First-principles data

r²SCAN+D3(BJ)-ATM run on calcium titanate (space group P4mm, no. 99) finished: volume = 11.6 Å³ per atom; vs lab value: CaTiO3 (Pnma): volume = 11.17 Å³/atom (298 K, diffraction)
PET-OMAD-S (machine-learned potential) run on ScCuS2 (space group P3m1, no. 156) finished: formation energy = -1.36 eV per atom
DFT-PBEsol run on Y2Co2O3S3 (space group P-4m2, no. 115) finished: density of states within about 0.2 eV of the Fermi level = 0.637 states/eV per atom, spin polarisation near the Fermi level = -34.00 %, largest spin moment on one atom = 0.502 μB
r²SCAN+D3(BJ) run on B2NP (space group P-6m2, no. 187), at 1 gigapascals finished: hole mass (harmonic mean over directions) = 0.115 m_e
CHGNet 0.3.0 (machine-learned potential) run on niobium nitride (space group I41md, no. 109) finished: bulk modulus = 442 GPa; vs lab value: NbN (hexagonal epsilon-NbN, P63/mmc): bulk modulus = 373.3 GPa (ceramic, 300 K, ultrasonic interferometry)
rev-vdW-DF2 run on Ag2In (space group P63/mmc) finished: density of states within about 0.2 eV of the Fermi level = 0.252 states/eV per atom
PW91 run on ScGaP2 (space group R-3m) finished: density of states within about 0.2 eV of the Fermi level = 0.316 states/eV per atom, mean Fermi velocity = 4.820 10⁵ m/s
DFT-PBEsol run on Ni3Sn2Sb2 (space group C2/m), +2% biaxial strain in the (001) plane, other dimensions held finished: density of states within about 0.2 eV of the Fermi level = 0.478 states/eV per atom
DFT-r2SCAN run on Ag2Cu2Al3 (space group I4mm, no. 107) finished: formation energy = -0.09 eV per atom
DFT-PBEsol run on Ta2NbP3 (space group P-3m1, no. 164) finished: lowest optical phonon at the zone centre (negative if imaginary) = 49.52 cm⁻¹
PBE0@PBE run on Mg3Cd3SeTe5 (space group P3m1, no. 156) finished: calculated band gap = 2.12 eV
DFT-PBEsol run on ordered Cd0.75Zn0.25Se (space group P3m1, no. 156), under biaxial strain of -1.5% in the (0001) plane finished: volume = 26.3 Å³ per atom
PBEsol+D3 run on ordered Cd0.5Zn0.5Se (space group P3m1, no. 156), at the lattice parameters of CdZnS2 finished: hole mass (harmonic mean over directions) = 0.303 m_e
DFT-PBE run on ZrNbSi2O8 (space group P1, no. 1), at the lattice parameters of ZrTiSi2O8 finished: mean distance to the nearest neighbour = 1.699 Å, mean distance from the Nb site to its 4 nearest neighbours = 1.909 Å
PBE+D3(BJ) run on titanium disulfide (space group P-3m1, no. 164) finished: lowest optical phonon at the zone centre (negative if imaginary) = 169.5 cm⁻¹
SevenNet-0 (machine-learned potential) run on ordered CoGe0.25Si0.75 (space group P21, no. 4), at 5 gigapascals finished: volume = 11.0 Å³ per atom